DFT results

rock-salt LaS in Fm-3m / r²SCAN / formation enthalpy -2.44 eV/atom; vs observed: formation enthalpy -456 kJ/mol (298 K)
farringtonite (magnesium phosphate) / r²SCAN / formation enthalpy -2.87 eV/atom; vs observed: formation enthalpy -3780.7 kJ/mol (farringtonite, 298 K)
Li4Sr3AlP2 in R3m / r²SCAN / atomic volume 24.2 Å³/atom
Te in 3 µm of silicon, doped to 6e14 cm⁻³ / drift-diffusion with capture rates from HSE06-corrected PBE levels and PBE couplings / dark current density (log10) -18.6 A/cm²
cubic Sc3TiAs4 in #221, compare: mixture / BEEF-vdW against the same mixture / reaction energy for formation from competing phases with the BEEF-vdW functional 48 meV per atom
rhombohedral NaReN2 in #160 / r²SCAN / elastic shear modulus 123 GPa / Young's modulus E 305 GPa
RbSrPd4 in F-43m / LDA / formation enthalpy -0.33 eV/atom
CsCl-type strontium telluride in #221 / r2SCAN+rVV10 / atomic volume 33.3 Å³/atom
orthorhombic HfMoGe in #62, (110)-oriented surface / r²SCAN / E_vac − EF 3.94 eV
tetragonal CsPt5GaSb2 in #123 / r2SCAN+rVV10 / formation enthalpy -0.53 eV/atom
tetragonal BaRh3AlP2 in #129 / r²SCAN / atomic volume 18.1 Å³/atom
cubic Ac2AgAu in #225 / PBE / formation enthalpy -0.53 eV/atom
orthorhombic Si2(CN2)N2 in #41, compare: mixture / LDA / computed LDA band gap 4.25 eV
Ba2PtAg in Fm-3m / r²SCAN / magnetic moment per atom 0.00 μB/atom
delafossite silver aluminate in #166 / r2SCAN+rVV10 / atomic volume 10.9 Å³/atom; vs observed: AgAlO2 (P63/mmc): volume 11.09 Å³/atom (diffraction)
Ga-doped Ge (10^20.1 cm⁻³) grown at 650 °C / VASP (PBEsol) (remark: an upper limit) / log₁₀ of the concentration of compensating charges in cm⁻³ 12